Calculated properties

When SrSn2S3 [Imm2] is calculated with r2SCAN+rVV10, the mean atomic volume is 25.8 Å^3/atom.

In experiments on NdAlO3 (R-3c), the volume is 10.69 Å³/atom (diffraction). We ran DFT-r2SCAN on NdAlO3 [R-3c] and found that its mean atomic volume is 10.6 Å^3/atom.

We ran DFT-r2SCAN on CsTa34S4 [P4/mmm] and found that its mean atomic volume is 19.1 Å^3/atom.

We ran rev-vdW-DF2 on TlGa8Br8Cl7 [P1] and found that its mean atomic volume is 30.5 Å^3/atom.

When YBe2B13 [C2/m] is calculated with r2SCAN+rVV10, the mean atomic volume is 7.9 Å^3/atom.

We ran r2SCAN+U on LiSr6La2V3O16 [C2/m] and found that its mean atomic volume is 13.2 Å^3/atom.

Experiment gives TiO2 (P42/mnm) a volume of 10.41 Å³/atom (diffraction). We ran DFT-r2SCAN on titanium(IV) oxide [P-3m1] and found that its mean atomic volume is 12.2 Å^3/atom.

When Rh2ZnB2 [I4/mmm] is calculated with revTPSS, the mean atomic volume is 10.7 Å^3/atom.

When Gd2W4O15 [P21/c] is calculated with r2SCAN+rVV10, the mean atomic volume is 15.9 Å^3/atom.

When Zr8ON8 [P3m1] is calculated with DFT-r2SCAN, the mean atomic volume is 12.2 Å^3/atom.

Measurements on C8P4N12S8 (P-1) find a volume of 19.72 Å³/atom (diffraction). When C8P4N12S8 [P-1] is calculated with r2SCAN+rVV10, the mean atomic volume is 17.7 Å^3/atom.

When AgCuSc2O4 [R-3m] is calculated with r2SCAN+rVV10, the mean atomic volume is 13.1 Å^3/atom.

We ran DFT-r2SCAN on Ni5AlSe [P4/mmm] and found that its mean atomic volume is 12.2 Å^3/atom.

When MnTi7O16 [P2/m] is calculated with DFT-r2SCAN, the mean atomic volume is 10.2 Å^3/atom.

We ran r2SCAN+rVV10 on MgCd2Se3 [Cmc21] and found that its mean atomic volume is 27.6 Å^3/atom.

We ran DFT-r2SCAN on LaAu2Cd9 [I41/amd] and found that its mean atomic volume is 21.7 Å^3/atom.

When NaNb6Ge6Sb6 [P4/nmm] is calculated with r2SCAN+rVV10, the mean atomic volume is 19.6 Å^3/atom.

When Y2ThGeSi4 [Amm2] is calculated with DFT-HSE06, the mean atomic volume is 20.7 Å^3/atom.

We ran DFT-r2SCAN on LiMg4CrF12 [P21212] and found that its mean atomic volume is 10.8 Å^3/atom.

When Be13C5N2 [P4/mmm] is calculated with r2SCANh, the mean atomic volume is 7.2 Å^3/atom.

We ran DFT-r2SCAN on K3BiPa2O9 [Cmmm] and found that its mean atomic volume is 15.9 Å^3/atom.

We ran r2SCAN+rVV10 on Cd3B2S6 [R-3] and found that its mean atomic volume is 22.1 Å^3/atom.

We ran DFT-r2SCAN on SrB12O19 [Pmn21] and found that its mean atomic volume is 7.8 Å^3/atom.

When Ir8Zn4GaSi3 [P4/mmm] is calculated with DFT-r2SCAN, the mean atomic volume is 13.4 Å^3/atom.